Simulation summary

According to r2SCAN+D3(BJ), NaO2Cl [No. 15] (uniaxially strained by +0.5% along [001]) has a static dielectric constant of 4.4.
According to DFT-r2SCAN, KClF6 [No. 148] has a static dielectric constant of 11.1.
At the DFT-PBEsol level, ZnInGaS4 [No. 82] (at the lattice parameters of ZnInGaSe4) shows a static dielectric constant of 10.2.
At the DFT-r2SCAN level, CaMg3Se4 [No. 8] (external pressure of 1 GPa) shows a static dielectric constant of 11.1.
At the DFT-r2SCAN level, InSbO3 [No. 160] (external pressure of 1.5 GPa) shows a static dielectric constant of 9.1.
At the DFT-PBEsol level, Cu2Al2S3Te [No. 5] (under biaxial strain of +1.5% in the (100) plane) (remark: doubtful) shows a static dielectric constant of 10.0.
According to DFT-PBEsol, SrSnHgO2Br2 [Cm] (on the lattice of SrSnHgO2Cl2) has a static dielectric constant of 15.1.
According to DFT-PBEsol, CsRbLi2Zn2O4 [No. 21] (uniaxially strained by +1% along [001]) has a static dielectric constant of 15.7.
According to DFT-PBEsol, CaSc2ZrO6 [No. 146] has a static dielectric constant of 18.7.
According to DFT-r2SCAN, InAlP2 [No. 115] (under biaxial strain of -3% in the (100) plane) (remark: doubtful) has a static dielectric constant of 10.7.
According to DFT (LDA), Li2O [No. 225] has a static dielectric constant of 6.9. Experiment gives it a static permittivity of 8.06 (by infrared reflectivity, on a single crystal).
At the DFT-PBEsol level, Cd2Zn4SeS5 [No. 1] (uniaxially strained by +3% along [001]) shows a static dielectric constant of 9.9.